Simulation summary

Sr₂CoAuP₂ [P6̄m2] by DFT-r2SCAN → average volume per atom 21.8 A^3/atom
anti-Ruddlesden-Popper Ba₄Bi₂O by vdW-DF3-opt1 → average volume per atom 36.3 A^3/atom
Ge₃Si [Pmma], -1.5% equibiaxial strain in (010) by DFT-r2SCAN → average volume per atom 21.5 A^3/atom
Zr₂Co₂Cu [Immm] by EAM (force field) → average volume per atom 15.3 A^3/atom
A15 Mo3Sn [Pm-3n] by DFT (LDA) → average volume per atom 16.0 A^3/atom
BaIrGe [P4/nmm], +3% equibiaxial strain in (001) by DFT-HSE06 (remark: doubtful: it relaxed to a cell whose proportions differ from the given one's by over 8%) → average volume per atom 30.4 A^3/atom
WPd₃ [I4/mmm] by DFT-HSE06 → average volume per atom 14.6 A^3/atom
TaMo₃ [Fm3̄m] by MACE-MPA-0 (machine-learned potential) → average volume per atom 16.3 A^3/atom
Hg₂Mg₂Se₃Te [P4̄m2] by PET-OMat-S (machine-learned potential) → average volume per atom 30.2 A^3/atom
NbMo₂Ru₉ [P3̄m1] by SevenNet-0 (machine-learned potential) → average volume per atom 14.7 A^3/atom
MgCdHgTe₃ [Imm2] by DFT-PBEsol → average volume per atom 34.0 A^3/atom
Ge₅C [P2₁], +4.5% strain applied along the [010] axis by DFT-PBEsol → average volume per atom 17.0 A^3/atom
Ba₂SrH₃O₃Br₃ [R3], +1% strain applied along the [112̄0] axis by SevenNet-l3i5 (machine-learned potential) → average volume per atom 22.2 A^3/atom
CaMgPtGaO6 [R3] by r2SCAN+D3(BJ)-ATM → average volume per atom 10.8 A^3/atom
InCdBiBr6 [P312] by DFT-HSE06 → average volume per atom 37.5 A^3/atom
BePb₂S₃ [Immm] by DFT-r2SCAN → average volume per atom 21.8 A^3/atom
Na₃AgBr₃I [Cm] by DFT-PBEsol → average volume per atom 34.9 A^3/atom
SnSi₄C [Cm] by B3LYP → average volume per atom 19.2 A^3/atom
Al₅P₃As₂ [Imm2], at 4 GPa by PBEsol+D3 → average volume per atom 20.2 A^3/atom
InAl3P2As2 [R3m], -1% biaxial strain in the (0001) plane by GFN1-xTB (tight binding) → average volume per atom 22.4 A^3/atom
L12 TaIr3 [Pm-3m], at 2 GPa by HSE12 → average volume per atom 14.5 A^3/atom; vs experiment: TaIr3 (Pm-3m) at ambient pressure: volume 14.67 Å³/atom (diffraction)
W₂Ru₂CN [Pm] by DFT (LDA) → average volume per atom 11.3 A^3/atom
BC8 silicon, -1.6% equibiaxial strain in (001) by B1WC → average volume per atom 17.4 A^3/atom; vs experiment: unstrained Si (Ia-3): volume 18.26 Å³/atom (diffraction)
Sc₄TiO₈ [C2/m] by DFT-PBEsol → average volume per atom 12.0 A^3/atom
WC-type molybdenum monocarbide by DFT (LDA) → average volume per atom 10.0 A^3/atom
Ba3CoO6 [C2/m] by DFT-HSE06 → average volume per atom 15.9 A^3/atom
CaPtLi₂ [P4/mmm] by DFT-HSE06 → average volume per atom 19.6 A^3/atom
In₃Al₂P₃As₂ [R3m], at 6 GPa by PET-MAD-S 1.6 (machine-learned potential) → average volume per atom 22.8 A^3/atom
NiCuIn [Imma] by DFT-PBEsol → average volume per atom 16.2 A^3/atom
Sn5Si3 [Pm] by DFT-r2SCAN → average volume per atom 29.1 A^3/atom
Hf₂ZrRh [P4/mmm] by DFT (LDA) → average volume per atom 18.6 A^3/atom
PdNi₃Si₄ [Amm2], -1% equibiaxial strain in (100) by DFT-r2SCAN → average volume per atom 12.0 A^3/atom